Calculated properties

Formula & Space group & System & Theory & Remark & Result & measured \\
\hline
Zr$_2$AsO$_2$ & I4/mmm & - & r2SCAN & - & shear modulus 79 GPa; Young's modulus 204 GPa & - \\
Al$_8$SiO$_{14}$ & Pmc2$_1$ & - & r2SCAN+rVV10 & - & calculated band gap 3.99 eV & - \\
Fe$_5$Ga$_2$Si (iron gallium silicide) & I4/mmm & (112) face & r2SCAN & - & surface energy 1.69 J/m2 & - \\
BaRu$_2$Ge$_2$ (barium ruthenium germanide) & Fddd & - & r2SCAN, intrinsic part, bands filled at 300 K & - & spin Hall conductivity in r2SCAN with the spin along its own flow 109 ħ/e S/cm; spin Hall conductivity in r2SCAN 106 ħ/e S/cm & - \\
ε-InNi & - & - & G₀W₀@r2SCAN & - & lifetime of electrons at 2 eV by G0W0 8.3 fs; inelastic mean free path of electrons at 2 eV by G0W0 6.7 nm; inelastic mean free path of electrons at 5 eV by G0W0 2.3 nm; lifetime of holes at 2 eV by G0W0 3.1 fs; inelastic mean free path of holes at 2 eV by G0W0 0.4 nm & - \\
VO (vanadium oxide) & Pmmn & - & Boltzmann equation in r2SCAN+U & without scattering by spins & ratio of the best direction's lattice thermal conductivity to the worst's at 300 K by the Boltzmann equation in r2SCAN+U 1.32; lattice thermal conductivity in its worst direction at 300 K by the Boltzmann equation in r2SCAN+U 55.59 W/(m K); mean lattice thermal conductivity at 300 K by the Boltzmann equation in r2SCAN+U 63.84 W/(m K) & - \\
Mg2PbN & P-3m1, no. 164 & - & r2SCAN & the magnetic order is undecided & largest atomic moment 0.04 μB; magnetisation 0.03 T; size of the spin polarisation at Fermi level 30 % & - \\
Zr2TiO6 & P42/mnm & - & HSE06 & - & volume 11.9 Å³/atom & - \\
Rb$_2$TiO$_3$ (rubidium titanium oxide) & Cmce & - & HSE06 & without LO-TO splitting & top optical phonon 868 cm-1 & - \\
ZrHf$_2$GeO$_8$ & I$\bar{4}$2m & - & an optimally tuned hybrid (PBE-based, with a spin-orbit correction) & - & calculated excess of the least direct gap over the band gap, by the optimally tuned hybrid 0.10 eV & - \\
intermetallic Y$_2$ReAl$_3$ & R$\bar{3}$m & spin-orbit: if heavy & Eliashberg theory (on r2SCAN's linear response, with PBEsol's spin-orbit correction) & - & coherence length without defects in r2SCAN, with any correction for spin-orbit coupling 237 nm; spread of the superconducting gap over the Fermi surface in r2SCAN, with any correction for spin-orbit coupling 54 %; product of λ and the phonons' mean square energy 189 meV² & - \\
CuMg$_2$AlSe$_4$ (copper magnesium aluminum selenide) & I$\bar{4}$2m & - & Boltzmann equation in r2SCAN+rVV10 & - & share of the lattice thermal conductivity that is tunnelling between modes at 300 K by the Boltzmann equation in r2SCAN 2.15 %; ratio of the best direction's lattice thermal conductivity to the worst's at 300 K by the Boltzmann equation in r2SCAN 1.03; lattice thermal conductivity in its worst direction at 300 K by the Boltzmann equation in r2SCAN 5.82 W/(m K); mean width of the phonons, as a share of their frequency, at 300 K by the Boltzmann equation in r2SCAN 1.53 %; mean lattice thermal conductivity in r2SCAN with dispersion forces at 300 K 5.9 W/(m K) & - \\
CrTaO$_4$ (chromium tantalum oxide) & I4$_1$md & - & r2SCAN+rVV10 & - & net moment 0.00 μB/atom & - \\
ScTi & P-6m2 & (10-12) surface & r2SCAN & - & surface energy 1.51 J/m2 & - \\
Li$_{11}$Mn$_{13}$O$_{32}$ (lithium manganese oxide) & C2/m & - & r2SCAN+U & - & energy of formation -2.03 eV/atom & - \\
Ca5Au4 & P21/c & - & r2SCAN+rVV10 & - & width of the hyperbolic range of photon energy 0.00 eV; chroma C* 10; lightness L* 88; redness a* -5; yellowness b* 9; least plasma energy over polarisations 2.59 eV & - \\
rock-salt ZrN & - & - & isotropic Eliashberg theory in PBEsol & - & superconducting temperature by isotropic Eliashberg theory 8.4 K & superconducting temperature = 10.47 K (rocksalt) \\
tetradymite-type Bi2Te2Se & R-3m & - & rev-vdW-DF2 & - & volume 32.9 Å³/atom & - \\
BiTlP$_2$Se$_6$ & P2$_1$/c & wavelength: 355, thickness: 2000, diameter: 50, bias: 3, gap: HSE06, bands: semilocal & HSE06, with r2SCAN's spin-orbit correction & - & calculated band gap in the photodiode 1.44 eV & - \\
Dy2Fe14Al3 & R-3m & (10-11) surface & r2SCAN & - & work function 3.93 eV & - \\
Y2TeS2 & Immm & - & r2SCAN+rVV10 & - & lattice thermal conductivity along a at 300 K by the Boltzmann equation in r2SCAN 5.24 W/(m K); lattice thermal conductivity along b at 300 K by the Boltzmann equation in r2SCAN 5.47 W/(m K); lattice thermal conductivity along c at 300 K by the Boltzmann equation in r2SCAN 3.31 W/(m K); free path beyond which half of the heat is carried at 300 K by the Boltzmann equation in r2SCAN 21.5 nm; mean lattice thermal conductivity with one isotope of each element at 300 K by the Boltzmann equation in r2SCAN 4.73 W/(m K); share of the heat-carrying phonons' scattering that is by four-phonon collisions at 300 K by the Boltzmann equation in r2SCAN 23.8 % & - \\
Magnéli phase V$_4$O$_7$ & - & - & HSEsol & - & net moment 0.55 μB/atom & - \\
CoAs$_2$ (cobalt arsenide) & P2$_1$/c & - & r2SCAN+rVV10 & - & volume 15.2 Å³/atom & volume = 15.42 Å³/atom (diffraction) \\
NiTeO$_3$ & Pnma & - & Meep, on r2SCAN+U with the gap of HSE06 & - & wire-grid extinction ratio at 248 nm 9.6 dB; wire-grid transmittance at 248 nm 69 % & - \\